DFT results

Formula & Symmetry & Case & Theory & Remark & Theoretical band gap [eV] & experiment \\
\hline
tetragonal ZnCdMg2S4 & P-4m2 & - & DSH & - & 4.24 & - \\
WNi2Ag & P4/mmm & - & PBEsol+DMFT & - & 0.00 & - \\
NbB4 & P63/mmc & - & HISS+SOC & - & 0.00 & - \\
monoclinic SnSSe & Cc & - & HSE12s & - & 2.57 & SnSSe (alloy, P-3m1): band gap = 1.59 eV (nanostructure, diffuse reflectance) \\
Fe2BiSbO8 & Immm & +2.4% uniaxial strain along [100] & PBEsol & doubtful: the gap is so narrow that the bands may be crossed or inverted & 0.08 & - \\
wurtzite GaP & - & (11-20)-plane biaxial strain: -1.5% & GW (G₀W₀@HSE06) & - & 2.13 & GaP (P63mc): band gap = 2.19 eV (nanostructure, film, 10 K, photoluminescence excitation) \\
hexagonal ZnLaSi & P-6m2 & (0001)-plane biaxial strain: +3% & HSE06 & - & 0.00 & - \\
trigonal Zn2Ag2ZrSr & P-3m1 & - & HSE06 & - & 0.00 & - \\
thortveitite-type Co2As2O7 & - & - & HISS & - & 5.18 & - \\
Au2BrI & P-421m & +1% uniaxial strain along [110] & GW (G₀W₀@HSE06) & - & 2.60 & - \\
tetragonal ReVAs & P4/nmm & - & WC & - & 0.00 & - \\
rhombohedral LaAlO3 & R-3c & - & r2SCAN+D3(BJ) & - & 4.37 & band gap = 5.6 eV (perovskite) \\
orthorhombic Mg2GeO4 & Imma & - & r²SCAN & - & 3.80 & Mg2GeO4 (spinel, Fd-3m): optical gap = 5.1 eV (film, spectroscopic ellipsometry) \\
rhombohedral Mg3ZnS3Se & R3m & (11-20)-plane biaxial strain: +1.5%, cell clamped out of plane & sX-LDA & - & 2.66 & - \\
monoclinic AlBP2 & Cm & - & MVS & - & 1.01 & - \\
LiSnSb & P3m1 & - & rev-vdW-DF2 & - & 0.00 & - \\
ZrCuSi2 & P4/nmm & - & HSE06 & - & 0.00 & - \\
K2TiH6 & P-62m & - & DD-r2SCANH & - & 5.04 & - \\
trigonal Sn3SSe3Te2 & P3m1 & - & LDA & - & 0.00 & - \\
monoclinic ordered Ge0.5Si1.5C3 & Cm & at 5 GPa & PBEsol & - & 0.00 & - \\
triclinic BiSb3P4S4 & P1 & - & HSE06+D3(BJ) & - & 1.45 & - \\
In2AgZn & P4mm & - & HSE06 & - & 0.00 & - \\
monoclinic WNiB2 & Pm & - & LDA & - & 0.00 & - \\
trigonal ordered Mg0.5Zn0.5O & P3m1 & superlattice with a 2 + 2 repeat & r2SCANh & - & 3.01 & Mg0.5Zn0.5O (alloy): band gap = 4.5 eV (film) \\
orthorhombic Cd4ZnSeTe4 & Imm2 & - & r2SCAN0 & - & 2.37 & - \\
cubic InCu4La & F-43m & - & LDA & doubtful: the gap is so narrow that the bands may be crossed or inverted & 0.03 & - \\
hexagonal Si5C & P-6m2 & - & SCAN & - & 0.00 & - \\
tetragonal CdPd5As & P4/mmm & fixed Pd5InAs cell & HISS & - & 0.00 & - \\
rhombohedral Bi2Te3 & R3m & - & r2SCAN+rVV10 & - & 0.56 & Bi2Te3 (tellurobismuthite, R-3m): band gap = 0.15 eV \\
monoclinic Ca4Zn2SbAsBi2 & Cm & - & evGW0@r2SCAN & - & 0.89 & - \\
orthorhombic ZnSn3Se4 & Amm2 & fixed Cd3ZnSe4 cell & HSE06 & - & 0.00 & - \\
LiScAlBiO6 & R3 & +1.5% uniaxial strain along [1-100] & HSE06 & - & 2.73 & - \\